Simulation summary

Compound & Space group & Case & Theory & Remark & Result & expt. \\
\hline
ordered Sn$_{0.4}$Si$_{0.6}$ & Cm, monoclinic & -1% biaxial strain in the (001) plane & r2SCAN & - & calculated lowest direct band-gap energy E$_{dir}$ 0.534 eV & - \\
ordered Cd$_{0.25}$Zn$_{0.75}$Se$_{0.125}$S$_{0.625}$Te$_{0.25}$ & Cmm2, orthorhombic & -1% biaxial strain in the (001) plane & HSE06@PBE & - & calculated lowest direct band-gap energy E$_{dir}$ 1.642 eV & - \\
Mg3Hg2ZnS6 & P3m1 & - & PBE & - & bulk modulus B$_{0}$ 55 GPa & - \\
cristobalite-type boron phosphate & I-4, tetragonal & +1.5% biaxial strain in the (001) plane & r2SCAN & - & (001) out-of-plane strain -0.836 % & - \\
Pb$_{3}$ZrTi$_{2}$O$_{9}$ & Pm, monoclinic & +0.75% biaxial strain in the (001) plane & PBEsol & - & V/N 13 Å^3/atom & - \\
La$_{2}$ZnSnO$_{6}$ & P4/mmm, tetragonal & - & PBE & doubtful: it includes the strain energy of another functional's geometry & formation enthalpy -2.2 eV atom⁻¹ & - \\
Na$_{2}$PdC$_{2}$ & P-3m1, trigonal & +1% biaxial strain in the (0001) plane & PBE & - & calculated lowest direct band-gap energy E$_{dir}$ 0.895 eV & unstrained Na2PdC2 (P-3m1): smallest direct gap 2.09 eV (powder, diffuse reflectance) \\
YMn2Ge2C & P4/mmm & spins ferromagnetic & RPBE & - & calculated band-gap energy 0.0 eV & - \\
CaCu5-type GdCu$_{5}$ & - & +2% uniaxial strain along [11-20], other dimensions held & PBEsol & - & mean NN distance 2.546 Å; minimum first-shell coordination distance d$_{min}$ of Cu 2.471 Å; longest Cu–X distance (X = first-shell neighbor) 2.544 Å & - \\
AuGaGeSe$_{4}$ & I-4, tetragonal & - & PET-OMat-S+D3(BJ) (machine-learned potential) & - & V/N 24 Å^3/atom & - \\
TiTaO$_{4}$ & Cmc2$_{1}$, orthorhombic & at 5 GPa & PBE & - & net spin moment 0.2 Bohr magnetons per atom & - \\
ordered In$_{0.5}$Ga$_{0.5}$S$_{0.5}$Se$_{0.5}$ & P-6m2, hexagonal & +2% biaxial strain in the (0001) plane & HSE06@PBE & - & calculated band-gap energy 0.9 eV & - \\
K$_{2}$TaVO$_{6}$ & Fm-3m, cubic & on the lattice of K2TaNbO6 & HSE06 & - & calculated lowest direct band-gap energy E$_{dir}$ 1.615 eV & - \\
In$_{2}$PI & R3m, rhombohedral & at 0.5 GPa & PBE+D3(BJ) & - & V/N 33 Å^3/atom & - \\
CsBa2AsBr2 & P-6m2 & - & PBEsol & - & electron band mass 0.28 mₑ & - \\
Ni$_{2}$InAs & Pmn2$_{1}$, orthorhombic & - & MACE-MPA-0 (machine-learned potential) & - & G$_{VRH}$ 39.63 GPa; aggregate Young's modulus Y (VRH) 105.4 GPa & - \\
L12 MgAg$_{3}$ & Pm-3m, cubic & - & EAM (force field) & - & bulk modulus B$_{0}$ 84 GPa & - \\
V$_{3}$Co$_{2}$NiSi$_{3}$ & P3m1, trigonal & +1.6% uniaxial strain along [1-100] & LDA & - & DOS within ~0.2 eV of E$_{F}$ 0.582 states/eV per atom; maximum atom-resolved spin moment 0.000 Bohr magnetons & - \\
Ti2AgIn & P4mm & +1% uniaxial strain along [100] & PBE & - & DOS within ~0.2 eV of E$_{F}$ 0.926 states/eV per atom; average Fermi velocity 2.717 10⁵ m/s & - \\
InGaAs2 & P3m1 & -1.5% biaxial strain in the (0001) plane, other dimensions held & PBEsol & - & lowest zone-center optical phonon frequency (negative if imaginary) 41.51 1/cm & - \\
ScSbSeTe$_{2}$ & P2$_{1}$/m, monoclinic & -1.5% biaxial strain in the (001) plane & PET-OMAD-S+D3(BJ) (machine-learned potential) & - & strain-induced change in total energy 2.735 meV per atom; mean biaxial stress (tension positive) -1.104 GPa & - \\
Sc$_{5}$In$_{2}$N$_{7}$ & R-3m, rhombohedral & +2.25% biaxial strain in the (0001) plane, other dimensions held & PBE & - & mean NN distance 2.306 Å; minimum first-shell coordination distance d$_{min}$ of N 2.285 Å; longest N–X distance (X = first-shell neighbor) 2.368 Å & - \\
CuIn$_{2}$ & P-3m1, trigonal & at 2 GPa & PET-MAD-S 1.6 (machine-learned potential) & - & V/N 20 Å^3/atom & - \\
TiMoTe$_{4}$ & C2/m, monoclinic & +2% uniaxial strain along [010], other dimensions held & rev-vdW-DF2 & - & mean NN distance 2.756 Å; minimum first-shell coordination distance d$_{min}$ of Ti 2.766 Å; longest Ti–X distance (X = first-shell neighbor) 2.787 Å & - \\
Ni$_{3}$Zn & Pm-3m, cubic & on the lattice of Ni3Si & LDA & - & elastic Debye temperature θ$_{D}$ 466.5 K & - \\
HfSnO$_{4}$ & R-3m, rhombohedral & - & PBE & - & volumetric mass density 8.973 g/cm³; mean NN distance 2.193 Å; length of lattice vector a 3.553 Å; unit-cell edge length c 18.34 Å; mean Sn-site bond distance (CN = 8) 2.223 Å & - \\
Nb$_{4}$AlTe$_{8}$ & F-43m, cubic & - & PBEsol & - & V/N 26 Å^3/atom & - \\
1T-WS2 & P-3m1 & at 1 GPa & rev-vdW-DF2 & - & DOS within ~0.2 eV of E$_{F}$ 0.376 states/eV per atom; average Fermi velocity 4.479 10⁵ m/s; H − H(2H, trigonal prismatic) 289.7 meV per atom & - \\
zinc-blende GaAs & F-43m & +1.5% biaxial strain in the (110) plane & bond-order (force field) & - & strain-induced change in total energy 4.651 meV per atom; mean biaxial stress (tension positive) 2.158 GPa & - \\
GaAlNP & P3m1 & - & PET-OMat-S (machine-learned potential) & - & formation enthalpy -0.5 eV atom⁻¹ & - \\
cubic mercury telluride & F-43m, cubic & - & r2SCAN+rVV10 & - & v$_{L}$ (polycrystal) 2.786 km s⁻¹; transverse elastic wave velocity in the polycrystal 1.309 km s⁻¹; elastic Debye temperature θ$_{D}$ 134.2 K & longitudinal speed of sound 2.76 km/s (298 K), Debye temperature 142.8 K (from elastic constants, limit T to 0 K) \\
hexagonal diamond silicon & - & +2.4% uniaxial strain along [0001] & GFN1-xTB (tight binding) & - & lowest zone-center optical phonon frequency (negative if imaginary) 96.35 1/cm & - \\